We ran BLYP on YScInN3 [Imm2] and found that its atomic volume is 13.7 Å^3/atom.

When Sc3AlO6 [Cm] is calculated with MACE-MPA-0 (machine-learned potential), the lowest ω_opt(Γ) (< 0 if imaginary) is -59.17 cm^-1.

When Os4CdB4Pb [Cmmm] is calculated with PET-OMat-S (machine-learned potential), the ΔHf is 0.29 eV/atom.

We ran AM05 on Co3Ir [Pmm2] and found that its N(E) within ~0.2 eV of EF is 1.152 states/eV per atom, its average vF is 2.688 10⁵ m/s, its spin polarisation near the Fermi level is -7.64 % and its largest local magnetic moment (spin contribution) is 1.710 μB.

When wurtzite CdO [P63mc] is calculated with HSE06 hybrid DFT, the calculated minimum vertical band gap is 1.118 eV. When CdO (rocksalt, Fm-3m) is measured, the smallest direct gap is 2.35 eV (direct optical gap).

We ran PBE+D3(BJ) on MgZnSnO4 [Imma] (under biaxial strain of +1% in the (001) plane) and found that its calculated minimum vertical band gap is 1.459 eV.

When ZrMoO5 [Pm] is calculated with DFT (PBE), the hole eff. mass (directional harmonic avg.) is 1.970 m₀.

When ThCr2Si2-type LaCo2P2 is calculated with DFT (PBEsol), the atomic volume is 15.4 Å^3/atom.

When a nanosheet of ordered GaTe0.25Se0.25S0.5 is calculated with SevenNet-l3i5 (machine-learned potential) (remark: without LO-TO splitting), the highest optical phonon frequency at Γ is 293 cm^-1.

We ran r²SCAN+rVV10 on SnGeSe4 [P-3m1] (+1.2% uniaxial strain along [0001]) and found that its calculated bandgap energy is 0.24 eV.

We ran DFT-LDA on BaHI [P4/nmm] and found that its hole eff. mass (directional harmonic avg.) is 0.651 m₀.

We ran PET-OMat-S (machine-learned potential) on HfAl [P-6m2] (-1% [1-100] uniaxial strain) and found that its atomic volume is 19.6 Å^3/atom.

When ordered In0.4Ga0.2Al0.4P [R3m] is calculated with WC (remark: doubtful: it includes the strain energy of another functional's geometry), the ΔHf is -0.37 eV/atom.

When Ba2MgIrO6 [Fm-3m] (at p = 20 GPa) is calculated with DFT (PBE) (remark: not the ground state), the N(E) within ~0.2 eV of EF is 0.487 states/eV per atom, the spin polarisation near the Fermi level is 18.99 % and the largest local magnetic moment (spin contribution) is 1.035 μB.

We ran rigid-ion Morse (force field) on alpha-PbO2-type tin dioxide (under biaxial strain of +1% in the (010) plane) and found that its atomic volume is 12.0 Å^3/atom. Experiment gives unstrained SnO2 (P42/mnm) a volume of 11.91 Å³/atom (diffraction).

When Ag6BiSbO8 [P2] is calculated with DFT-LDA (remark: doubtful: it includes the strain energy of another functional's geometry), the ΔHf is -0.67 eV/atom.